{"compound": "LaFe₄Sb₁₂", "space_group": "Im-3", "method": "r2SCAN", "bulk modulus [GPa]": 73, "experiment": "bulk modulus 89 GPa (skutterudite, 298 K, 99% dense)"}
{"compound": "TaOs₃", "space_group": "P6₃/mmc", "method": "r2SCAN", "bulk modulus [GPa]": 357}
{"compound": "TbCrB4", "space_group": "Pbam", "method": "r2SCAN", "bulk modulus [GPa]": 205}
{"compound": "orthorhombic Cu₃Ge", "method": "r2SCAN", "bulk modulus [GPa]": 144}
{"compound": "CaZn₂O₃", "space_group": "Immm", "method": "r²SCAN+rVV10", "bulk modulus [GPa]": 143}
{"compound": "Ti3Co5", "space_group": "Cmmm", "method": "r2SCAN", "bulk modulus [GPa]": 172}
{"compound": "CsBrF4", "space_group": "Immm", "method": "r²SCAN+rVV10", "bulk modulus [GPa]": 24}
{"compound": "wolframite-type MgWO₄", "method": "r2SCAN", "bulk modulus [GPa]": 150, "experiment": "bulk modulus 160 GPa (wolframite, powder, high-pressure x-ray diffraction)"}
{"compound": "SrRh₄Si₃", "space_group": "P4/mmm", "method": "r2SCAN", "bulk modulus [GPa]": 103}
{"compound": "AgGa3As2Se2", "space_group": "P-4m2", "method": "r²SCAN+rVV10", "bulk modulus [GPa]": 67}
{"compound": "HfTi₅N₆", "space_group": "C2/m", "method": "r2SCAN", "bulk modulus [GPa]": 287}
{"compound": "Bi₁₂SnO₂₀", "space_group": "I23", "method": "r2SCAN", "bulk modulus [GPa]": 60}
{"compound": "MgCd₂ZnTe₄", "space_group": "I-4", "method": "r²SCAN+rVV10", "bulk modulus [GPa]": 44}
{"compound": "Ta₉O₂₁(PO₄)", "space_group": "I-4", "method": "r2SCAN", "bulk modulus [GPa]": 198}
{"compound": "RaF2", "space_group": "Fm-3m", "method": "r2SCAN", "bulk modulus [GPa]": 55}
{"compound": "BaZnCoF₇", "space_group": "P2₁/c", "method": "r²SCAN+U", "bulk modulus [GPa]": 68}
{"compound": "SrAuIn₃", "space_group": "I4mm", "method": "r2SCAN", "bulk modulus [GPa]": 54}
{"compound": "W₂Mn₃Si", "space_group": "P6₃/mmc", "method": "r2SCAN", "bulk modulus [GPa]": 253}
{"compound": "Fe6CoGe", "space_group": "R-3m", "method": "r2SCAN", "bulk modulus [GPa]": 169}
{"compound": "TiVGeC", "space_group": "P-3m1", "method": "r2SCAN", "bulk modulus [GPa]": 183}
{"compound": "Ti₃MnB₄", "space_group": "Pmmm", "method": "r2SCAN", "bulk modulus [GPa]": 219}
{"compound": "Hf2S3", "space_group": "C2/m", "method": "r2SCAN", "bulk modulus [GPa]": 91}
{"compound": "shandite Ni₃Sn₂S₂", "method": "r2SCAN", "bulk modulus [GPa]": 82}
{"compound": "FeSbTe", "space_group": "P2₁/c", "method": "r2SCAN", "bulk modulus [GPa]": 71}
{"compound": "LaPt₂", "space_group": "Cmmm", "method": "r2SCAN", "bulk modulus [GPa]": 115}
{"compound": "Rh2Sn5", "space_group": "C2/c", "method": "r2SCAN", "bulk modulus [GPa]": 99}
{"compound": "HfVSi", "space_group": "P4/nmm", "method": "r2SCAN", "bulk modulus [GPa]": 172}
{"compound": "ScAl₃N₄", "space_group": "Cm", "method": "r2SCAN", "bulk modulus [GPa]": 187}
{"compound": "zinc-blende InP", "space_group": "F-43m", "method": "r2SCAN", "bulk modulus [GPa]": 68, "experiment": "bulk modulus 71 GPa (cubic)"}
{"compound": "Pd₂Ag₅Au₂", "space_group": "P-1", "method": "r2SCAN", "bulk modulus [GPa]": 130}
{"compound": "Ca₄As₂S", "space_group": "I-42d", "method": "r2SCAN", "bulk modulus [GPa]": 47}
{"compound": "Cr₂Ga", "space_group": "I4/mmm", "method": "r2SCAN", "bulk modulus [GPa]": 98}